NbPO5 (P4/nmm, No. 129) was studied in r²SCAN, where its theoretical largest spacing between adjacent energy levels near the Fermi level equals 3.727 eV and its theoretical energy separation between the highest filled and lowest empty states equals 3.727 eV.
Within HSE, Br at the Se position (site 1 of 2) in Pb7S2Se3Te2 (P-1, No. 2) (1 in 6) is found to have a theoretical largest spacing between adjacent energy levels near the Fermi level of 0.815 eV and a theoretical energy separation between the highest filled and lowest empty states of 0.000 eV.
A neutral Al self-interstitial in Y4Al4O11 (Pm, No. 6) (38-atom cell) was studied in GGA-PBEsol, where its theoretical largest spacing between adjacent energy levels near the Fermi level equals 1.080 eV and its theoretical energy separation between the highest filled and lowest empty states equals 0.462 eV.
A neutral In-on-Ga antisite defect (site 3 of 3) in ordered In0.2Ga0.6Al0.2N (R3m, No. 160) (40-atom cell) was studied in DD-r2SCANH, where its theoretical largest spacing between adjacent energy levels near the Fermi level equals 2.446 eV and its theoretical energy separation between the highest filled and lowest empty states equals 2.446 eV.
MnNiF6 (R-3, No. 148) was studied in PBE0, where its theoretical largest spacing between adjacent energy levels near the Fermi level equals 4.316 eV, its theoretical energy separation between the highest filled and lowest empty states equals 4.316 eV and its maximum local spin moment equals 2.940 Bohr magnetons.
Within HSE, Bi at the Te position (site 6 of 6) in Cd5Zn2STe6 (P1, No. 1) (1 in 12) is found to have a theoretical largest spacing between adjacent energy levels near the Fermi level of 0.842 eV, a theoretical energy separation between the highest filled and lowest empty states of 0.000 eV and a maximum local spin moment of 0.264 Bohr magnetons.
SrCaSn2Te4 (P2/m) was studied in HSE, where its theoretical largest spacing between adjacent energy levels near the Fermi level equals 1.590 eV and its theoretical energy separation between the highest filled and lowest empty states equals 1.590 eV.
Within mBJ, Te at the W position in wolframite-type MgWO4 (1 in 4) is found to have a theoretical largest spacing between adjacent energy levels near the Fermi level of 4.069 eV and a theoretical energy separation between the highest filled and lowest empty states of 4.069 eV. Measurements on undoped MgWO4 (wolframite, monoclinic, P2/c) find a band gap of 4.06 eV.